First-principles data

compound	space group	case	theory	remark	result	experiment
orthorhombic TbNb2N4	Cmcm	-	DFT-r2SCAN	-	bulk modulus B_0 257 GPa	-
Sc2Mo3O12	Pbcn	interstitial Li	r²SCAN, against HSE06's band edges	-	donor ionisation energy (E_C − E_D) 1.15 eV; depth of the defect's deepest level from the nearer band edge 1.15 eV	-
Mg2Ag6Ga3	P-1	-	DFT-r2SCAN	-	bulk modulus B_0 77 GPa	-
tetragonal Mn2AgZn9	P4/mmm	-	DFT-r2SCAN	-	volume 14.2 Å³/atom	-
orthorhombic ordered CdTe0.25S0.75 (010)	Pmm2	-	HSE06, as a correction to r²SCAN+rVV10	-	ionisation energy calculated with HSE06 5.77 eV; EA (HSE06, most stable surface) 4.38 eV	-
cubic ordered Mg0.25Hg0.75Se	P-43m	H at an interstitial site	the study of a defect (r²SCAN+rVV10, against HSE06's band edges)	-	ΔH_f of the defect at E_F = E_VBM + E_g/2 in its most favorable growth limit 0.81 eV	-
trigonal Co2PdTe6	P-31m	-	r²SCAN+rVV10	-	density 7.91 g cm⁻³; formation energy ΔE_cp relative to the most competing phases 7 meV atom⁻¹; cohesive energy E_c 3.51 eV/atom; density of states at the Fermi energy 0.45 per eV per atom	-
LiGaSe2	Pna21	-	DD-r²SCANH with spin-orbit coupling	-	calculated E_g 3.75 eV	band gap 3.66 eV (at 80 K, from the optical absorption edge, on a single crystal)
monoclinic TlLa7Nb24O72	Cm	-	DFT-HSE06	-	calculated E_g 3.21 eV	-
monoclinic AgCdInS3	Cm	-	DFT-r2SCAN	-	ΔE_f -0.64 eV/atom	-
monoclinic CuRhTe4 (001)	P21/c	-	DFT-r2SCAN	-	electron work function 4.73 eV	-
cubic cadmium telluride	-	against: water	G0W0 from r²SCAN	-	calculated QP gap at the G0W0 level 1.74 eV	band gap 1.5 eV (sphalerite, at Γ)
triclinic AuSn8W7O32	P1	-	DFT-r2SCAN	-	density 7.41 g cm⁻³; formation energy ΔE_cp relative to the most competing phases 168 meV atom⁻¹; cohesive energy E_c 5.51 eV/atom	-
rhombohedral Ni3Se8 (21-31)	R-3	-	r²SCAN+rVV10	-	E_surf 0.66 J m-2	-
monoclinic Gd5Te7	C2/m	-	DFT-r2SCAN	-	volume 33.2 Å³/atom	-
pseudobrookite-type Sc2TiO5	-	-	derived from a search for surface states (r²SCAN)	may differ on a face or cut of like energy	bulk bandgap retention at the surface with a semilocal functional 93 %	-
hexagonal PdBi (10-10)	P63/mmc	-	r²SCAN+rVV10	-	electron work function 4.29 eV	-
orthorhombic Pb24O23Te (102)	Amm2	-	r²SCAN+rVV10	-	E_surf 0.29 J m-2	-
CuAu-ordered copper gallium telluride	-	-	DFT-r2SCAN	-	volume 27.3 Å³/atom	-
orthorhombic NbNiSi	Pnma	-	DFT-r2SCAN	-	ΔE_f -0.76 eV/atom	-
HfS3	P21/m	-	HSE06+D3	-	calculated E_g^dir 1.97 eV; calculated band gap with SOC 1.87 eV; density 5.83 g cm⁻³; formation energy ΔE_cp relative to the most competing phases -75 meV atom⁻¹	optical gap 2.8 eV (ZrSe3 type, optical absorption), density 5.7 g/cm³; HfS3 (monoclinic ZrSe3-type, P21/m): smallest direct gap 2.3 eV (nanostructure, UV-vis-NIR absorption)
orthorhombic ordered Ta0.5Nb0.5O2	Cmmm	-	DFT-r2SCAN	-	G 107 GPa; Young's modulus E 282 GPa	-
hexagonal Y6ZnBi2	P-62m	-	DFT-r2SCAN	-	G 33 GPa; Young's modulus E 84 GPa	-
La35LuMo6O72	P1	-	DFT-r2SCAN	-	density 6.19 g cm⁻³; formation energy ΔE_cp relative to the most competing phases 13 meV atom⁻¹; cohesive energy E_c 6.77 eV/atom	-